Computed values

BaZrN2 in R-3m, +0.8% biaxial strain in the (10-10) plane; DFT (PBEsol); volume 15.7 Å³/atom
MgCdTe2 in Amm2; hybrid DFT (HSE06); volume 35.2 Å³/atom
Zn₂InP₂ in I4/mmm; r²SCAN+SOC; volume 19.7 Å³/atom
CoRhAl in F4̄3m; DFT (r2SCAN); volume 15.8 Å³/atom
Sr₂ZnPBi in Cmc2₁, at 4 gigapascals; PBEsol+D3; volume 25.4 Å³/atom
beta-vanadium(V) oxide, biaxial ε_∥ = +2%, (001) plane; rev-vdW-DF2; volume 11.7 Å³/atom; vs experimental value: unstrained V2O5 (Pmmn): volume 12.80 Å³/atom (292 K, diffraction)
In₂Ga₅N₇ in R3m; DFT (r2SCAN); volume 12.6 Å³/atom
CrGaB₂O₆ in R3̄, uniaxial strain ε = +1.5% along [0001]; DFT (PBEsol); volume 8.7 Å³/atom
zinc(II) selenide (ZnSe) in R3m, biaxial ε_∥ = +0.5%, (0001) plane; hybrid DFT (HSE06); volume 23.3 Å³/atom; vs experimental value: unstrained ZnSe (F-43m): volume 22.55 Å³/atom (diffraction)
1T-tin(IV) selenide; rev-vdW-DF2; volume 26.3 Å³/atom; vs experimental value: volume 25.74 Å³/atom (diffraction)
yttrium oxyorthogermanate (Y₂GeO₅) in C2/c; DFT (PBEsol); volume 13.9 Å³/atom; vs experimental value: volume 14.09 Å³/atom (300 K, diffraction)
scrutinyite (lead(IV) oxide); DFT-LDA (remark: doubtful: it relaxed to a cell whose proportions differ from the given one's by over 8%); volume 13.1 Å³/atom; vs experimental value: volume 13.49 Å³/atom (diffraction)
cesium silver bismuth chloride double perovskite; DFT (r2SCAN); volume 31.5 Å³/atom; vs experimental value: volume 31.43 Å³/atom (293 K, diffraction)
Fe₄Pt₃Mn in Pmmm; MACE-MPA-0 (machine-learned potential); volume 13.7 Å³/atom
ordered Ta₁.₇₅Nb₀.₂₅Au in I4mm; PET-OMat-S (machine-learned potential); volume 17.9 Å³/atom
Cu₃BiTe₄ in I4̄2m; MACE-MPA-0 (machine-learned potential); volume 29.5 Å³/atom
VCr₇ in I4/mmm, at 4 gigapascals; SevenNet-l3i5 (machine-learned potential); volume 11.6 Å³/atom
HfTiSe4 in C2/m; r²SCAN+rVV10; volume 23.7 Å³/atom
CoNi₂Zn in P4/mmm; DFT (PBEsol); volume 11.0 Å³/atom
Ba3SnBr2 in Immm; DFT (PBEsol); volume 38.9 Å³/atom
Ag4TeO4S in P213; DFT (r2SCAN); volume 16.6 Å³/atom
ZrTi3O8 in Pm, -1.2% uniaxial strain along [010]; rigid-ion Morse (force field); volume 11.9 Å³/atom
geikielite (magnesium metatitanate) in R3̄, uniaxial strain ε = -3% along [0001]; hybrid DFT (HSE06); volume 10.0 Å³/atom; vs experimental value: unstrained MgTiO3 (R-3): volume 10.25 Å³/atom (diffraction)
Bi₆O₈Se in R3̄; DFT (r2SCAN); volume 19.4 Å³/atom